Calculated properties

K2MoO2S2 (C2/c)
functional: SevenNet-l3i5 (machine-learned potential)
average volume per atom: 25 A^3/atom

IrNiCuAl2Ga (I4mm)
functional: r2SCAN
average volume per atom: 13 A^3/atom

BeNa2Se4Sn (I-42m)
functional: PBEsol
average volume per atom: 26 A^3/atom

BrClH6K4Pd2 (Imm2)
functional: r2SCAN
average volume per atom: 19 A^3/atom

Nb2SiC (P63/mmc)
functional: MS0
average volume per atom: 14 A^3/atom

AsSc4Se3 (I4/mmm)
functional: PET-OMat-S (machine-learned potential)
average volume per atom: 21 A^3/atom

IScTe (Pmmn)
functional: rVV10
average volume per atom: 34 A^3/atom

NbSbZr (Pnma)
functional: r2SCAN
average volume per atom: 21 A^3/atom

Al3NiPt (P3m1)
functional: LDA
average volume per atom: 14 A^3/atom

Br3ClI2Rb2W (Fmm2)
functional: mBEEF
average volume per atom: 37 A^3/atom

AlDyZn (P-62m)
functional: PBEsol
average volume per atom: 20 A^3/atom

AgInSn (F-43m)
functional: PBEsol
average volume per atom: 24 A^3/atom

AuLaO (P4/nmm)
functional: r2SCAN
average volume per atom: 21 A^3/atom

AsTiZr (I4/mmm)
functional: PBEsol
average volume per atom: 17 A^3/atom

In2Ga4TeS3Se2 (Cm)
functional: rev-vdW-DF2
average volume per atom: 26 A^3/atom

CoIn3Mg (Pm-3m)
functional: PBEsol
average volume per atom: 23 A^3/atom

PtScSn (P6_3mc)
functional: PBEsol
average volume per atom: 19 A^3/atom
experimental value: PtScSn (P-62c): volume 19.13 Å³/atom (diffraction)

CrF6Rb3 (Fm-3m)
functional: PBEsol
average volume per atom: 18 A^3/atom

MoTlOCl4 (C2)
functional: rVV10
average volume per atom: 24 A^3/atom

BaO6SbTa (P312)
functional: LDA
average volume per atom: 15 A^3/atom

rock-salt TiC (Fm-3m)
functional: MACE-MPA-0 (machine-learned potential)
average volume per atom: 10 A^3/atom
experimental value: volume 10.13 Å³/atom (diffraction)

HfNi6Sb (P4/mmm)
functional: r2SCAN
average volume per atom: 13 A^3/atom

ordered Ge1.5Si1.5N4 (Cc)
functional: LDA
average volume per atom: 11 A^3/atom

SnSSe (C2/m)
functional: HSE06+D3
average volume per atom: 25 A^3/atom